{"compound": "Rb2CF6", "space_group": "I-42m", "method": "PBE", "ΔEf [eV per atom]": -2.18}
{"compound": "BaSrAl6", "space_group": "Amm2", "method": "r²SCAN", "ΔEf [eV per atom]": -0.25}
{"compound": "In8PtO8", "space_group": "Fm-3m", "method": "r²SCAN", "ΔEf [eV per atom]": -1.57}
{"compound": "In2Rh3Ge5", "space_group": "I4/mmm", "method": "r²SCAN", "ΔEf [eV per atom]": -0.37}
{"compound": "Ir3Ni2Y", "space_group": "P6/mmm", "method": "r²SCAN", "ΔEf [eV per atom]": -0.44}
{"compound": "CuAgS", "space_group": "Cmcm", "method": "r²SCAN", "ΔEf [eV per atom]": -0.18}
{"compound": "ZrSeS", "space_group": "C2/m", "method": "r2SCAN+rVV10", "ΔEf [eV per atom]": -1.61}
{"compound": "YAcUO6", "space_group": "P3m1", "method": "r²SCAN", "ΔEf [eV per atom]": -3.65}
{"compound": "AlReSi", "space_group": "Pnma", "method": "r²SCAN", "ΔEf [eV per atom]": -0.48}
{"compound": "GaIn3Ir4B2", "space_group": "C2", "method": "r²SCAN", "ΔEf [eV per atom]": -0.28}
{"compound": "Y2MgTe4", "space_group": "R-3m", "method": "r2SCAN+rVV10", "ΔEf [eV per atom]": -1.42}
{"compound": "PdPtAg", "space_group": "Imm2", "method": "r²SCAN", "ΔEf [eV per atom]": 0.00}
{"compound": "InRuY2", "space_group": "P4/mmm", "method": "r2SCAN+rVV10", "ΔEf [eV per atom]": -0.52}
{"compound": "PbHf2", "space_group": "I4/mmm", "method": "r2SCAN+rVV10", "ΔEf [eV per atom]": -0.15}
{"compound": "WO2", "space_group": "P63/mmc", "method": "r²SCAN", "ΔEf [eV per atom]": -2.06, "experimental value": "WO2 (P21/c): formation enthalpy = -589.5 kJ/mol (298.15 K)"}
{"compound": "CuAcC", "space_group": "C2/m", "method": "r²SCAN", "ΔEf [eV per atom]": -0.16}
{"compound": "ZrSe2", "space_group": "P63/mmc", "method": "optB86b-vdW", "ΔEf [eV per atom]": -1.34}
{"compound": "SnLa3CN", "space_group": "P4mm", "method": "r²SCAN", "ΔEf [eV per atom]": -0.83}
{"compound": "PtPbCl6", "space_group": "R-3", "method": "r2SCAN+rVV10", "ΔEf [eV per atom]": -0.94}
{"compound": "D019 AlTi3", "method": "r²SCAN", "ΔEf [eV per atom]": -0.30, "experimental value": "formation enthalpy = -96 kJ/mol"}
{"compound": "Mo2Hf3C4", "space_group": "R-3m", "method": "r²SCAN", "ΔEf [eV per atom]": -0.73}
{"compound": "cubic EuF2", "method": "r²SCAN", "ΔEf [eV per atom]": -4.09, "experimental value": "formation enthalpy = -1188 kJ/mol"}
{"compound": "Sn3Pt2RuSc3", "space_group": "P-62m", "method": "r²SCAN", "ΔEf [eV per atom]": -0.96}
{"compound": "PdBa4Li3P2", "space_group": "R3m", "method": "r²SCAN", "ΔEf [eV per atom]": -0.76}